| formula | space group | case | theory | result | observed |
|---|---|---|---|---|---|
| BaCaSn2O6 | Pm | - | MACE-MPA-0 (machine-learned potential) | V/N 14 Å3/atom | - |
| Al2 As1 Ga2 P3 | Fmm2, orthorhombic | +1% uniaxial strain along [010] | GFN1-xTB (tight binding) | V/N 22 Å3/atom | - |
| hexagonal InGaO3 | - | - | DFT-PBEsol | V/N 12 Å3/atom | volume 11.42 Å³/atom (diffraction) |
| Se4 Sn1 Zr1 | - | 2D sheet | hybrid DFT (HSE06) | work function Φ 6.2 eV | - |